## InGa$_2$Al$_3$As$_4$Bi$_2$ (Cm, #8)
optB86b-vdW results
theoretical bandgap energy: 0.00 eV

## Cu$_2$Ga$_2$STe$_3$ (C2, #5), shear strain of +1.8% between the [100] and [010] directions
HSE06 results
theoretical bandgap energy: 1.44 eV

## CuAu (P$\bar{3}$m1, #164)
LDA results
theoretical bandgap energy: 0.00 eV

## MgCd$_3$SSe$_3$ (R3m, #160), (0001)-plane biaxial strain: +1%
DD-RSH-CAM results
theoretical bandgap energy: 2.34 eV

## RbLi2Bi (Fm-3m)
HSE06 results
theoretical bandgap energy: 1.08 eV

## InGa3AlAs5 (Imm2)
TPSSh results
theoretical bandgap energy: 1.10 eV

## In2AlSb3 (P3m1)
GLLB-SC results
theoretical bandgap energy: 0.52 eV

## Y2Ge2O7 (C2/m), +2% biaxial strain in the (001) plane, other dimensions held
HSE06 results
theoretical bandgap energy: 5.70 eV

## Be$_3$Cd$_3$SeTe$_5$ (P3m1, #156)
vdW-DF2 results
theoretical bandgap energy: 0.51 eV

## Ba$_2$Li$_3$Ge (R$\bar{3}$m, #166)
HSE06 results
remark: doubtful: it relaxed to a cell whose proportions differ from the given one's by over 8%
theoretical bandgap energy: 0.00 eV

## Ba$_3$Mg$_3$Pd$_3$Zn$_2$Cd (Cm, #8)
AM05 results
theoretical bandgap energy: 0.00 eV

## Re$_3$Si (Pm$\bar{3}$n, #223)
HISS results
theoretical bandgap energy: 0.00 eV

## HfZr$_2$Ru$_3$ (P4/mmm, #123), -3% strain applied along the [001] axis
HSE06 results
theoretical bandgap energy: 0.00 eV

## rhombohedral RaSnF₆ (#148), under an applied pressure of 3 GPa
HSE06 results
theoretical bandgap energy: 7.78 eV

## LaScSe$_2$ (R3m, #160), cell parameters taken from YScSe$_2$
HISS results
theoretical bandgap energy: 0.00 eV

## NiCuC$_4$N$_4$ (Cmcm, #63)
r2SCAN+rVV10 results
theoretical bandgap energy: 1.02 eV
experimental value: band gap = 2.7 eV (powder, diffuse reflectance edge)

## Ta$_4$WN$_5$ (P$\bar{6}$m2, #187)
HISS results
theoretical bandgap energy: 0.00 eV

## Ba$_2$Ag$_5$SbSe$_5$S (Cm, #8)
DD-RSH-CAM+SOC results
theoretical bandgap energy: 1.57 eV

## ScZrRh$_2$ (P4/mmm, #123)
HISS+SOC results
theoretical bandgap energy: 0.00 eV

## Ga$_5$N$_2$PAs$_2$ (R3m, #160), cell parameters taken from Al$_5$N$_2$PAs$_2$
rev-vdW-DF2 results
theoretical bandgap energy: 0.00 eV

## LiZrPdGa (F$\bar{4}$3m, #216)
r2SCAN0 results
theoretical bandgap energy: 1.88 eV

## HfZr$_2$TiO$_8$ (I$\bar{4}$2m, #121), (001) in-plane biaxial strain of +2%, no out-of-plane cell relaxation
HSEsol results
theoretical bandgap energy: 5.09 eV

## Cs$_2$SrPb$_2$Se$_4$ (C2/m, #12), (001)-plane biaxial strain: -1.5%
DD-RSH-CAM results
theoretical bandgap energy: 2.06 eV

## zinc-blende GaN (F-43m), +4.5% shear strain between [110] and [001]
HSE06 results
theoretical bandgap energy: 2.82 eV
experimental value: unstrained GaN (zincblende, F-43m): band gap = 3.27 eV (direct)

## inverse Heusler Fe$_2$CoSi (F$\bar{4}$3m, #216)
PBEsol+SOC results
theoretical bandgap energy: 0.00 eV

## Cr$_2$Mn$_3$Al (P4/mmm, #123), (001) in-plane biaxial strain of +3%, no out-of-plane cell relaxation
HSE06 results
theoretical bandgap energy: 0.00 eV

## Ba3PbTa2O9 (P-3m1)
r2SCAN+rVV10 results
theoretical bandgap energy: 3.12 eV

## ilmenite-type MgGeO$_3$ (R$\bar{3}$, #148), (10$\bar{1}$0)-plane biaxial strain: -3%
ωB97X results
theoretical bandgap energy: 11.50 eV
experimental value: unstrained MgGeO3 (Pbca): optical gap = 5.68 eV (polycrystal, 295 K, diffuse reflectance)

## InGa3Al2Sb6 (Pmm2)
HSE06 results
theoretical bandgap energy: 0.88 eV

## InSbS (C2/m, #12)
GW (G0W0 from PBEsol) results
theoretical bandgap energy: 1.44 eV

## CaAg$_4$P$_2$ (Cmmm, #65), (001) in-plane biaxial strain of +1.6%, no out-of-plane cell relaxation
HSE06 results
theoretical bandgap energy: 0.00 eV

## Mg$_3$Zn$_3$S$_4$Se$_2$ (P3m1, #156)
HSE06 results
theoretical bandgap energy: 2.87 eV